DFT results

| compound | symmetry | functional | remark | result | experiment |
|---|---|---|---|---|---|
| RhCo₂Sr₃O₉ | Cm | r2SCAN+U | - | max. atomic moment 2.82 μB; Js 0.00 T; ferromagnetic stabilization energy relative to the lowest competing magnetic order -75 meV per magnetic atom | - |
| Cr₂NdBaO₆ | P4/mmm | PBE | 4f moments left out | max. atomic moment 1.84 μB; Js 0.00 T; magnitude of the spin polarization at the Fermi level 0.0 %; ferromagnetic stabilization energy relative to the lowest competing magnetic order -99 meV per magnetic atom | - |
| CsRu(PO4)2 | P-3 | r2SCAN | - | max. atomic moment 1.49 μB; Js 0.00 T; ferromagnetic stabilization energy relative to the lowest competing magnetic order -33 meV per magnetic atom | - |
| FeLiS₂ | I222 | r2SCAN | - | max. atomic moment 3.31 μB; Js 0.00 T; ferromagnetic stabilization energy relative to the lowest competing magnetic order -565 meV per magnetic atom | - |
| Cr₃OsO₈H₂ | C2/m | r2SCAN | - | max. atomic moment 2.39 μB | - |
| CrLiS₂ | P3̄m1 | r2SCAN | - | max. atomic moment 2.69 μB | ordered moment 2.26 μB (for Cr, powder neutron diffraction) |
| V₃O₅ | Cm | r2SCAN+U | - | max. atomic moment 1.45 μB; Js 0.65 T; ferromagnetic stabilization energy relative to the lowest competing magnetic order 8 meV per magnetic atom | V3O5 (P2/c): ordered moment 1.05 μB (for V, 1.5 K, neutron powder diffraction) |
| Al₅Pd₃Ce | Cmcm | r2SCAN | the magnetic order is undecided | max. atomic moment 1.07 μB; Js 0.08 T; magnitude of the spin polarization at the Fermi level 11 % | - |
| Ag2MnGaTe4 | Pmn21 | r2SCAN | - | max. atomic moment 4.40 μB; Js 0.00 T; magnitude of the spin polarization at the Fermi level 0.0 %; ferromagnetic stabilization energy relative to the lowest competing magnetic order -30 meV per magnetic atom | - |
| CaCoNi4 | P6/mmm | r2SCAN | - | max. atomic moment 1.98 μB; Js 0.55 T; magnitude of the spin polarization at the Fermi level 65 %; ferromagnetic stabilization energy relative to the lowest competing magnetic order 18 meV per magnetic atom | - |
| RhMnSr₂O₆ | P2₁/c | r2SCAN | - | max. atomic moment 2.44 μB; Js 0.40 T; magnitude of the spin polarization at the Fermi level 100 % | - |
| Nd₂N | R3̄m | optB86b-vdW | 4f moments left out | max. atomic moment 0.07 μB; Js 0.11 T; magnitude of the spin polarization at the Fermi level 17 %; ferromagnetic stabilization energy relative to the lowest competing magnetic order 11 meV per magnetic atom | - |
| MoLiCsP₂ | I4̄m2 | HSE06 | - | max. atomic moment 1.09 μB; Js 0.14 T; ferromagnetic stabilization energy relative to the lowest competing magnetic order 8 meV per magnetic atom | - |
| CuBa₂O₂Cl₂ | I4/mmm | r2SCAN+rVV10 | - | max. atomic moment 0.50 μB; Js 0.00 T | - |
| FeNaO₃ | Fddd | r2SCAN+U | - | max. atomic moment 2.74 μB; Js 0.00 T; ferromagnetic stabilization energy relative to the lowest competing magnetic order -87 meV per magnetic atom | - |
| Ni₃Mn₃La | P6₃/mmc | r2SCAN | - | max. atomic moment 3.98 μB; Js 0.00 T; magnitude of the spin polarization at the Fermi level 0.0 %; ferromagnetic stabilization energy relative to the lowest competing magnetic order -33 meV per magnetic atom | - |